Calculated properties

Task: estimate the r2SCAN+U result for CsCr2F6 [No. 22].
Answer: magnetization M 0.00 Bohr magnetons per atom

Q: What does r2SCAN+U give for Ca4FeO5 [No. 166] (remark: the magnetic order is undecided)?
A: The energy advantage of parallel spin alignment over the best alternative arrangement is 0.0 meV per magnetic atom.

Task: estimate the r2SCAN result for ZnSc2S4 thiospinel.
Answer: density ρ 3.26 g/cm³, energy relative to competing phases 3 meV per atom and crystal binding energy relative to isolated atoms 4.90 eV per atom

Q: What does r2SCAN give for LuRu [No. 221]?
A: The E_form is -0.45 eV per atom.

Task: estimate the r2SCAN+rVV10 result for PdCl2 [No. 15].
Answer: magnetization M 0.00 Bohr magnetons per atom

Task: estimate the r2SCAN result for NdRe2Si2 [I4/mmm].
Answer: average volume per atom 17.7 Å³ per atom

Q: What does PBE give for K3Cu3P2 [R-3m]?
A: The E_form is -0.35 eV per atom.

Task: estimate the r2SCAN0 result for Li2CO3 [No. 193].
Answer: theoretical band gap 7.09 eV
Experimentally, Li2CO3 (C2/c) has an optical gap of 7.5 eV (roughly, between 7.1 and 7.6 eV by the onset's assumed shape, at 295 K, by reflection electron energy loss spectroscopy).

Task: estimate the r2SCAN result for NaZnN [No. 129].
Answer: theoretical band gap 0.37 eV

Q: What does r2SCAN+rVV10 give for PtSnBr6 [No. 146]?
A: The average volume per atom is 30.7 Å³ per atom.

Task: estimate the r2SCAN+rVV10 result for CuMnP2Se6 [No. 5].
Answer: density ρ 4.81 g/cm³, energy relative to competing phases 3 meV per atom, crystal binding energy relative to isolated atoms 3.40 eV per atom and electronic DOS g(E_F) 0.34 per eV per atom

Q: What does r2SCANh give for LuZr2O5F [Imm2]?
A: The magnetization M is 0.00 Bohr magnetons per atom.

Task: estimate the DD-r2SCANH with spin-orbit coupling result for anti-Ruddlesden-Popper Ba4Sb2O [No. 139].
Answer: lowest direct band-to-band transition energy minus band gap in DD-r2SCANH 0.00 eV

Q: What does HSE06 give for TlScTe2 [No. 166]?
A: The average volume per atom is 31.8 Å³ per atom.

Task: estimate the r2SCAN result for LiNbN2 [Pc].
Answer: average volume per atom 11.3 Å³ per atom

Q: What does r2SCAN give for LaAgZn3 [No. 63]?
A: The average volume per atom is 20.1 Å³ per atom.